DFT results

With TPSS, we obtain for rock salt calcium oxide (No. 225) (at 9 GPa) (remark: without LO-TO splitting) a maximum zone-center phonon frequency (no LO-TO splitting) of 329 cm^-1. In experiments on CaO (Fm-3m) at ambient pressure, the highest zone-centre phonon is 295 cm⁻¹ (infrared dielectric response).
With PBE+D3(BJ), we obtain for CdPb2CuO4 (No. 25) (at 6 GPa) a volume per atom of 14.2 Å³/atom.
Calculations on cubic calcium fluoride (-0.5% uniaxial strain along [001]) with DFT (PBE) yield a calculated minimum direct band gap of 7.345 eV. Measurements on unstrained CaF2 (Fm-3m) find a smallest direct gap of 12.1 eV (far-UV reflectance).
With DFT (PBEsol), we obtain for HfTi2VO8 (No. 115) a magnetization M of 0.08 μB/atom.
With DFT (PBEsol), we obtain for TiMoAgCu2 (No. 107) a density of states within about 0.2 eV of the Fermi energy of 0.902 states/eV per atom.
Calculations on W3CrN4 (No. 156) (on the lattice of W3MoN4) with DFT (PBEsol) yield a magnetization M of 0.00 μB/atom.
Calculations on GeSi2 (No. 12) (+3% biaxial strain in the (001) plane) with DFT (PBEsol) yield a longest Ge–X distance (X = first-shell neighbor) of 2.513 Å and an out-of-plane strain ε_⊥ for the (001) orientation of -1.851 %.
With MACE-MPA-0 (machine-learned potential), we obtain for NaAlGe (No. 216) an E_f of -0.02 eV/atom.